Calculated properties

manganese monogermanide (P6/mmm, No. 191) by LDA => computed electronic band gap 0.00 eV; vs measured: MnGe (P213): band gap = 0 eV (a metal, no gap)